1. YPtAs (space group P-6m2): MACE-MPA-0 (machine-learned potential) volume 21 Å³ per atom
2. Ti3V2WRh3Ga3 (space group Imm2): HSE06 volume 15 Å³ per atom
3. gallium(II) oxide (space group #44): r2SCAN volume 15 Å³ per atom
4. CdMgSSe (space group #156): r2SCAN volume 26 Å³ per atom
5. yttrium scandium aluminum oxide Y2ScAlO6 (space group #12): PBEsol volume 11 Å³ per atom
6. MgAs2 (space group I4122), at 2 GPa: PET-MAD-S 1.6 (machine-learned potential) volume 23 Å³ per atom
7. Ag2H6As2IBr (space group #6): r2SCAN volume 19 Å³ per atom
8. hafnium platinum silicide HfPtSi (space group #186): optB88-vdW volume 17 Å³ per atom; vs measured: HfPtSi (Pnma): volume = 15.91 Å³/atom (diffraction)
9. Cd5S4Te (space group #119): LDA volume 26 Å³ per atom
10. intermetallic WRu5 (space group #189): optB88-vdW volume 14 Å³ per atom
11. intermetallic In4Bi (space group #164): PBEsol volume 27 Å³ per atom
12. Zr2Te3SeCl4 (space group #8): r2SCAN0 volume 30 Å³ per atom
13. lithium thorium tin selenide Li2ThSnSe4 (space group #10), -2% equibiaxial strain in (001): PET-OMat-S+D3(BJ) (machine-learned potential) volume 23 Å³ per atom
14. gold copper oxide AuCu3O2 (space group #3): HSE06 volume 14 Å³ per atom
15. In7P6Sb (space group #160): HISS volume 26 Å³ per atom
16. Cu2HgSnSeTe3 (space group #8): HSE06 volume 29 Å³ per atom
17. V3IrGeSi3 (space group #146): r2SCAN+rVV10 volume 13 Å³ per atom
18. intermetallic LaYPt2 (space group #38), +0.8% equibiaxial strain in (001): HISS volume 24 Å³ per atom
19. AlB3P2As2 (space group #156): LDA volume 14 Å³ per atom
20. MgAs2O6 (space group #162), -1.6% strain applied along the [11-20] axis: TPSS volume 10 Å³ per atom
21. YNbO4 (space group P2/c), at 2.5 GPa: rev-vdW-DF2 volume 12 Å³ per atom; vs measured: YNbO4 (C2/c) at ambient pressure: volume = 12.22 Å³/atom (diffraction)
22. intermetallic Pd2ZnAl (space group #225): r2SCAN volume 14 Å³ per atom
23. Pd2CoAu (space group P4/mmm): optB86b-vdW volume 15 Å³ per atom
24. antimony monohydride (space group #11): r2SCAN+D3(BJ) volume 21 Å³ per atom